Computed values

GGA-PBEsol gives KNaMg₂Bi₂ (space group P4mm, #99) an elastic constant C33 of 30.63 GPa, an elastic constant C44 of 8.54 GPa, a Poisson's ratio (Hill average) of 0.270, a longitudinal speed of sound in a polycrystal of 2.861 km/s, a transverse speed of sound in a polycrystal of 1.606 km/s and an elastic Debye temperature of 169.4 K.
When Co2MnSn (Fm-3m) is measured, the formation enthalpy is -62.41 kJ/mol (powder, 298 K, high-temperature direct synthesis calorimetry). PET-OMat-S (machine-learned potential) predicts that full-Heusler Co₂MnSn has a formation energy of -0.12 eV/atom.
GGA-PBEsol predicts that KScCdF₆ (space group P312, #149) (remark: doubtful) has a hole mass (harmonic mean over directions) of 7.101 m_e.
WC gives Nb₄CuSn (space group I422, #97) (on the lattice of Nb4CuGa) a density of states within about 0.2 eV of the Fermi level of 0.741 states/eV per atom.
rVV10 gives InGeSbSe4 (space group R3m) (+4.5% shear strain between [11-20] and [0001]) a lowest optical phonon at the zone centre (negative if imaginary) of 32.80 cm⁻¹.
rVV10 gives Ga₂S₅ (space group C2/m, #12) an electron effective mass of 0.29 m_e.
r²SCAN predicts that Tl2ZrBr5I (space group I4mm) has a hole mass (harmonic mean over directions) of 0.991 m_e.
r2SCAN+D3(BJ) gives CaZnAsI (space group R3̄m, #166) a formation energy of -1.28 eV/atom.
GGA-PBEsol gives ordered Ga₀.₂₅In₀.₇₅As (space group P3̄m1, #164) a formation energy of -0.01 eV/atom.
r²SCAN predicts that CdY₂Ag (space group P4/mmm, #123) (-2.4% biaxial strain in the (001) plane) (remark: without LO-TO splitting) has a highest zone-center phonon of 142 cm-1.
GGA-PBEsol gives MgTa₂O₆ (space group C2/m, #12) (remark: doubtful) a hole mass (harmonic mean over directions) of 2.886 m_e.
BEEF-vdW gives LaPdHgGa₂ (space group I4̄m2, #119) a density of states within about 0.2 eV of the Fermi level of 0.678 states/eV per atom.